tetragonal Mg3PbO4 in I4mm by LDA -> formation enthalpy -2.23 eV per atom
shcherbinaite (vanadium pentoxide), two-dimensional (2D) nanosheet, 2 layers by LDA -> theoretical band gap 1.70 eV [experiment: bulk V2O5 (orthorhombic layered (Pmmn)): optical gap 2.38 eV (optical reflectance)]